Computed values

At the AK13 level, NaKTe [F-43m] shows an electron band mass of 0.49 m_0.
According to PBEsol, CuPdYLa [Amm2] has a density of states within about 0.2 eV of the Fermi energy of 0.812 states/eV per atom, an avg. Fermi velocity v_F of 3.560 10⁵ m/s, an isotropic shear modulus μ (Hill approximation) of 20.59 GPa, a polycrystalline Young's modulus (Hill) of 56.38 GPa, a direction-averaged ω_p of 3.796 eV and a direction-averaged resistivity scaling figure of merit (ρ_0λ) of 14.28 10⁻¹⁶ Ω m².
At the r²SCAN level, monoclinic zinc molybdenum oxide (+3% uniaxial strain along [001], other dimensions held) shows a strain energy per atom of 8.304 meV per atom and a uniaxial normal stress (compression negative) of 7.893 GPa.
According to PET-OMAD-S (machine-learned potential), ZnMgNa₂SbAs [Pmm2] (remark: doubtful: the cell and its end members may not have kept one structure) has a mixing enthalpy with respect to P4̄m2 Na₂MgZnAs₂ and P4̄m2 Na₂MgZnSb₂ of 10.03 meV per atom.
According to BLYP, Si₃CGe₂ [I4̄m2] (-3.6% uniaxial strain along [110]) has a mean atomic volume of 18 Å³/atom.
At the optB88-vdW level, PbMg₂SiSb₄ [I4̄] (+1.6% biaxial strain in the (001) plane) shows a strain energy per atom of 2.281 meV per atom and a ⟨σ_∥⟩ (tension positive) of 0.667 GPa.
According to PBEsol, ZnCoHf [Cmcm] (+1.5% uniaxial strain along [100]) has a density of states within about 0.2 eV of the Fermi energy of 0.541 states/eV per atom, a strain energy per atom of 1.636 meV per atom and a uniaxial normal stress (compression negative) of 2.443 GPa.
At the HSE06 level, GaBaGe [P6̄m2] (on the lattice of BaAuGe) shows a calculated E_g of 0.0 eV.
At the HSE06 level, InAuRa₂O₄ [P4/mmm] (-0.75% biaxial strain in the (110) plane) shows a calculated smallest direct gap of 3.055 eV, a strain energy per atom of 1.281 meV per atom and a ⟨σ_∥⟩ (tension positive) of -1.440 GPa.
According to r²SCAN, gallium mononitride [R3m] (at 2.5 GPa) has a dilatation ΔV/V of -1.227 %.
At the r2SCAN+D3(BJ) level, Zn2SCl2 [P-3m1] (remark: doubtful) shows an orientationally averaged effective hole mass (harmonic average) of 0.611 m_0.
At the optPBE-vdW level, Cu₈Ni₂IrCo [I4/mmm] shows a density of states within about 0.4 eV of the Fermi energy of 0.845 states/eV per atom, a max. atomic spin moment m_s of 1.651 μ_B and a mixing enthalpy with respect to P4/mmm IrNiCu₄ and P4/mmm CoNiCu₄ of -16.42 meV per atom.
According to PET-OMat-S (machine-learned potential), InNi₂Pt₃ [P4/mmm] (remark: without LO-TO splitting) has an ω_max(Γ) of 209 cm⁻¹.
At the PBEsol level, CrGe2 [I4/mmm] shows a mean atomic volume of 13 Å³/atom.
At the PBEsol level, Ta₂ZrHfN₄ [Pmm2] shows a Debye temperature from elastic constants of 548.2 K.
At the LDA level, In₂NiPd [P4/mmm] shows a calculated E_g of 0.0 eV.
According to HSE06, Cs₅F₄I [C2/m] has a mean atomic volume of 35 Å³/atom.
At the r²SCAN level, Be₅STe₄ [R3m] shows an orientationally averaged effective hole mass (harmonic average) of 0.325 m_0.
At the MS-B86bl level, WMoSi2 [P4mm] shows an E_form of -0.3 eV/atom.
According to r2SCAN+D3(BJ)-ATM, CsKRb2Mg4P4 [I4mm] (+2% biaxial strain in the (100) plane) has a lowest q = 0 optical phonon frequency ν_opt (minus sign if imaginary) of 59.94 cm⁻¹, a relative permittivity ε_r (electronic contribution, averaged over directions) of 5.527 and an isotropically averaged refractive index n(λ → ∞) of 2.351.
According to HSE06, Sn₃ZnPb₂Se₆ [C2/m] has a calculated E_g of 0.7 eV.
According to optB86b-vdW, GaZnAu₂La [I4̄m2] has a mean atomic volume of 21 Å³/atom.
At the HISS+SOC level, CuK₄TlO₂S [P4/mmm] shows a lowest q = 0 optical phonon frequency ν_opt (minus sign if imaginary) of -70.55 cm⁻¹.
According to r²SCAN, Ni2SnSb [P-6m2] (-1.2% biaxial strain in the (0001) plane) has a lattice constant a of 3.891 Å, a cell length c of 5.129 Å, a calculated density of 8.837 g/cm3, a mean NN distance of 2.559 Å, a shortest Sn–X distance (X in the first shell) of 2.595 Å and a first-shell Sn bond distance (max.) of 2.595 Å.
When unstrained AgGaS2 (I-42d) is measured, the highest zone-centre phonon is 368.3 cm⁻¹ (E(TO) mode). According to PBEsol, chalcopyrite silver gallium disulfide (+2.4% uniaxial strain along [110], other dimensions held) (remark: without LO-TO splitting) has an ω_max(Γ) of 341 cm⁻¹.
As measured, unstrained ZnGa2Se4 (defective stannite, I-42m) has a band gap of 2.44 eV (single crystal, 0 K, temperature-dependent optical absorption). At the LDA level, defect stannite zinc selenogallate (on the lattice of ZnAl2Se4) shows a calculated E_g of 1.0 eV.
At the r2SCAN+D3(BJ) level, niobium(IV) oxide [P6₃/mmc] shows a density of states within about 0.4 eV of the Fermi energy of 0.659 states/eV per atom.
At the DD-r2SCANH level, Mg₂BaO₃ [Immm] (at 8 GPa) shows a calculated E_g of 6.1 eV.
According to PBEsol, ZrTi2O [Cmmm] (remark: without LO-TO splitting) has an ω_max(Γ) of 544 cm⁻¹.
According to r2SCAN+D3(BJ), HfLa₂MgO₆ [R3̄] has a calculated smallest direct gap of 5.016 eV.
According to r2SCAN+D3(BJ), Hf₂Te₂Se₅S₃ [P1] has an E_form of -0.8 eV/atom.
According to PBEsol, Rb₂CsBr₃ [P3̄m1] has a static ε_r of 5.